With DFT-HSE06, we obtain for the (110) surface plane of MgYPdAu (No. 216) (film 7.2 angstroms in thickness) (remark: doubtful: it includes the strain energy of another functional's geometry) a specific surface energy of 0.99 J m-2.

Calculations on Ni3AuSn6 (No. 12) with DFT-HSE06 yield a computed band gap of 0.00 eV.

With DFT-r2SCAN, we obtain for As_Ga^{0} (site 2 of 3) in ordered Ga0.375Al0.625As (No. 6) (supercell of 64 atoms) a mean outward displacement of first-shell atoms from the defect site of 0.144 Å and a maximum change in position of a host atom of 0.163 Å.

Calculations on Pb_In (next to 1 As and 3 P) in In2Ga4PAs5 (No. 156) (12.5% Pb-doped) with DFT-PBEsol (remark: doubtful) yield a total magnetic moment per cell of 0.333 μB and a highest spin magnetic moment among all atomic sites of 0.036 μB.

Calculations on the (11-20) surface plane of BaSc2S3 (No. 164) (film 9.5 angstroms in thickness) with vdW-DF3-opt2 yield a N(E) within ~0.2 eV of EF of 0.616 states/eV per atom.

Calculations on the (0001) surface plane of Rh2In3 (No. 164) (film 21.9 angstroms in thickness) with DFT-PBEsol yield an E_vac − EF of 4.30 eV.

With SG4, we obtain for Br_C in 2H-SiC (1/36 substitution) a computed widest gap in the density of states around EF of 1.579 eV and a computed energy separation between the highest filled and lowest empty states of 0.000 eV. As measured, undoped SiC (2H, P63mc) has a band gap of 3.3 eV (indirect).

Calculations on La2O3 (No. 167) with r²SCAN+D4 yield an average volume per atom of 17.5 Å^3/atom. Experiment gives La2O3 (Ia-3) a volume of 18.62 Å³/atom (diffraction).

Calculations on the (101) surface plane of LaPd4In2 (No. 139) (film 4.4 angstroms in thickness) with DFT-PBEsol yield a N(E) within ~0.2 eV of EF of 0.604 states/eV per atom.

Calculations on Sr substituting for La in LaNi2In (P63/mmc) (1 in 8) with BEEF-vdW yield a N(E) within ~0.4 eV of EF of 0.733 states/eV per atom.

Calculations on Y substituting for In in Ni3In (P63/mmc) (1 in 6) with DFT-PBEsol yield an energy of substitution of -0.45 eV.

With BEEF-vdW, we obtain for NbMoSi (No. 157) a N(E) within ~0.4 eV of EF of 0.440 states/eV per atom.

Calculations on Ca substituting for Ti in rock-salt TiC (Fm-3m) (1 in 16) with MACE-MPA-0 (machine-learned potential) yield an energy of substitution of 5.12 eV.

With DFT-HSE06, we obtain for Mn_Si^{0} (4-fold site) in LaYMn4Si4 (No. 123) (30-atom cell, μi = μi(pure element)) (remark: doubtful: it includes the strain energy of another functional's geometry) a defect formation energy of 3.08 eV.

With DFT-HSE06, we obtain for the (11-20) surface plane of Sr2Au2PAs (No. 187) (film 4.4 angstroms in thickness) a computed band gap of 1.32 eV.

With PET-OMat-S (machine-learned potential), we obtain for Ir_Te^{0} in IrAsTe (No. 31) (24-atom cell, μi = μi(pure element)) a defect formation energy of 2.54 eV.

Calculations on Va_Ir^{0} (next to 2 Fe, 8 Ir and 2 Pt) in FeIr6Pt (No. 123) (supercell of 32 atoms) with TM yield a N(E) within ~0.4 eV of EF of 1.105 states/eV per atom, a spin polarization around the Fermi energy of 15.22 % and a highest spin magnetic moment among all atomic sites of 2.638 μB.

Calculations on Hg_Au in CaAu2In (No. 225) (1/16 substitution) with DFT-r2SCAN yield a N(E) within ~0.4 eV of EF of 0.352 states/eV per atom.

With r²SCAN+rVV10, we obtain for Fe_Rh in NbRhCo2 (No. 123) (1/8 substitution) a spin polarization around the Fermi energy of -69.15 %, a total magnetic moment per cell of 14.98 μB and a highest spin magnetic moment among all atomic sites of 2.324 μB.

With optPBE-vdW, we obtain for Li substituting for Zn in Hg3ZnSTe3 (R3m) (1 in 4) a computed energy separation between the highest filled and lowest empty states of 0.000 eV.

Calculations on Au4Ag4GaSn (No. 5) with DFT-r2SCAN yield a computed band gap of 0.00 eV.

With PET-OMAD-S (machine-learned potential), we obtain for Mg substituting for Sc (site 2 of 3) in Sc5PtAu4 (P4/mmm) (1 in 20) an energy of substitution of 0.32 eV.

Calculations on Mn2Ga2AlIn (No. 38) with MACE-MPA-0 (machine-learned potential) yield a bulk modulus of 75 GPa.

Calculations on a freestanding sheet of HfTeSe4 (No. 12) (1 ML) with PET-OMat-S+D3(BJ) (machine-learned potential) yield a cleavage energy Ecl of 0.37 J m-2.